Experimentally, BaS (Fm-3m) has a band gap of 4.0 eV. According to GW (G0W0 from PBE), B1 BaS has a calculated band gap of 3.41 eV.
When NaRhO2 (R-3m) is measured, a = 3.097, c = 15.527 Å (diffraction). At the DFT (r2SCAN) level, O3-NaRhO2 shows a lattice constant a of 3.121 Å, a lattice constant c of 15.27 Å, a density of 6.105 g/cm³ and a mean distance to the nearest neighbour of 2.145 Å.
Measurements on unstrained AlN (2H, P63mc) find a density of 3.26 g/cm³. Measurements on unstrained AlN (wurtzite, P63mc) find a = 3.111, c = 4.978 Å (298 K). At the DFT (PBEsol) level, AlN (-3% uniaxial deformation along [1-100]) shows a lattice constant a of 3.052 Å, a lattice constant c of 5.010 Å, a density of 3.301 g/cm³, a mean distance to the nearest neighbour of 1.874 Å, a shortest distance from Al to its first shell of neighbours of 1.874 Å and a longest distance from Al to its first shell of neighbours of 1.900 Å.
Measurements on unstrained YB2 (P6/mmm) find a resistivity of 39 μΩ cm (298 K). At the DFT (PBEsol) level, AlB2-type YB2 (under biaxial strain of +0.75% in the (10-10) plane) shows a resistivity at 300 K of 13.4 μΩ cm.
According to PET-OMAD-S (machine-learned potential), CsCl-type AgCd (uniaxially strained by +2.4% along [111], zero transverse strain) has an energy relative to the unstrained cell of 4.728 meV/atom and a uniaxial stress, positive in tension of 3.311 GPa.
At the DFT (PBEsol) level, NaPCO in R3m shows a hole mass (harmonic mean over directions) of 1.246 m_e.
According to DFT (LDA), Zn4TeSe3 in P-43m has a birefringence (extraordinary less ordinary index) of 0.000.
At the DFT (PBE) level, beta-LiPb in Pm-3m shows a density of states within about 0.2 eV of the Fermi level of 0.353 states/eV per atom, a mean Fermi velocity of 13.74 10⁵ m/s, a shear modulus (Hill average) of 12.62 GPa, a Young's modulus (Hill average) of 33.47 GPa, an elastic constant C11 of 45.72 GPa and an elastic constant C12 of 25.23 GPa.
At the PET-OMAD-S (machine-learned potential) level, HfTiH4 in P4/mmm (remark: doubtful: it relaxed to a cell whose proportions differ from the given one's by over 8%) shows a transverse speed of sound in a polycrystal of 1.464 km/s and an elastic Debye temperature of 250.5 K.
At the DFT (PBEsol) level, antifluorite Na2Te shows a lowest optical phonon at the zone centre (negative if imaginary) of 137.5 cm⁻¹, a mean lattice thermal conductivity at 300 K of 3.376 W/(m K) and a mean lattice thermal conductivity at 300 K with a single isotope of each element of 3.406 W/(m K).
Experimentally, unstrained CdTe (F-43m) has a volume of 34.01 Å³/atom (diffraction). At the PET-OMAD-S (machine-learned potential) level, CdTe (under biaxial strain of +1.2% in the (001) plane) shows a volume of 34.5 Å³ per atom.
According to DFT (PBEsol), BaSr3F8 in Pm-3m has a bulk modulus of 70 GPa.